- Hg2GeTe4 (Fmm2): PET-MAD-S 1.6 (machine-learned potential) volume per atom 35 Å³/atom
- OsO2Cl2 (I4/mmm): r2SCAN+D3(BJ) volume per atom 19 Å³/atom
- Fe5Pt (R-3m): EAM (force field) (remark: not the ground state) volume per atom 15 Å³/atom
- Sr2ZnPAs (Cmc21): HSE06 volume per atom 26 Å³/atom
- FeCo2Ga4 (I4/mmm): r²SCAN (remark: doubtful) volume per atom 13 Å³/atom
- BaSrTiS4 (I4mm): r²SCAN volume per atom 25 Å³/atom
- hexagonal CdS: MACE-MPA-0 (machine-learned potential) volume per atom 26 Å³/atom; vs observed: volume = 25.12 Å³/atom (diffraction)
- Ta4VMo (I4/mmm): r2SCAN+D3(BJ)-ATM volume per atom 17 Å³/atom
- CaHf4Zn5 (P4/mmm): GGA-PBEsol volume per atom 18 Å³/atom
- Ti6CrMn5 (Cmmm): PET-OMat-S (machine-learned potential) volume per atom 13 Å³/atom
- ZnHfO3 (R3c): GGA-PBEsol volume per atom 11 Å³/atom
- SrCaGe (P-62m): r2SCAN+D3(BJ) volume per atom 30 Å³/atom; vs observed: SrCaGe (Pnma): volume = 30.77 Å³/atom (diffraction)